DFT results

* HfZr2N4 [P63/mmc, hexagonal]: r²SCAN density 7.63 g/cm³, energy above competing phases 55 meV/atom, cohesive energy 7.05 eV/atom
* Rb7Li5Cd3Mn2Fe2Se14 [C2, monoclinic]: HSE theoretical least direct gap 2.39 eV
* Pt2Al3Si [Cmc21, orthorhombic]: r²SCAN shear modulus 37 GPa, Young's modulus 104 GPa
* Rb3Ag4F12 [Im-3m, cubic]: r²SCAN volume 16.6 Å³/atom
* La2SnO4 [C2/c]: r²SCAN+rVV10 volume 18.3 Å³/atom
* trigermanium tetranitride [P-43m, cubic], (211)-oriented surface: r²SCAN surface energy 1.65 J/m2
* Ti6MnGe [R3m]: r²SCAN volume 16.0 Å³/atom
* monoclinic WO2 [P21/c], no spin: r²SCAN formation energy -2.10 eV/atom; vs observed: WO2 (P21/c): formation enthalpy = -563 kJ/mol (298 K)
* CrVSiO4F [C2/c]: r²SCAN density 3.83 g/cm³, energy above competing phases 81 meV/atom, cohesive energy 5.81 eV/atom, states at Fermi level 0.51 per eV per atom
* vanadium(II) oxide [C2/m, monoclinic]: r²SCAN+U formation energy -2.10 eV/atom; vs observed: VO (face-centred cubic, Fm-3m): formation enthalpy = -431.8 kJ/mol (298 K)
* Nb3Fe2Pd [Fd-3m, cubic]: r²SCAN volume 15.8 Å³/atom
* FeRuO4 [P2/c, monoclinic]: r²SCAN+U shear modulus 99 GPa, Young's modulus 257 GPa
* Th3P4-type trizirconium tetranitride: r²SCAN volume 11.1 Å³/atom; vs observed: volume = 10.94 Å³/atom (diffraction)
* Ni6AlSi [Fm-3m]: r²SCAN volume 10.7 Å³/atom
* Sn2IrO6 [P21/c, monoclinic]: r²SCAN+rVV10 formation energy -1.61 eV/atom
* ZnGeC [P-3]: r²SCAN density 5.06 g/cm³, energy above competing phases 69 meV/atom, cohesive energy 4.25 eV/atom, states at Fermi level 0.16 per eV per atom
* SrSn2Se5 [Pna21, orthorhombic]: r²SCAN net magnetic moment 0.00 μB/atom
* Na2ZnSn [Cmcm, orthorhombic]: r²SCAN bulk modulus 22 GPa
* Al3CrO6 [R-3, rhombohedral]: HSE net magnetic moment 0.00 μB/atom
* Re4OsC [P-3m1]: r²SCAN density 20.15 g/cm³, energy above competing phases 29 meV/atom, cohesive energy 7.70 eV/atom, states at Fermi level 0.45 per eV per atom
* HfTiMnNiSi2 [P21/m, monoclinic]: r²SCAN+rVV10 volume 14.1 Å³/atom
* TiCrSn4 [F222, orthorhombic]: r²SCAN formation energy -0.03 eV/atom
* antimonic oxide [C2/c, monoclinic]: r²SCANh volume 11.4 Å³/atom; vs observed: volume = 11.37 Å³/atom (diffraction)
* Co3Pd [Pm-3m]: r²SCAN volume 12.0 Å³/atom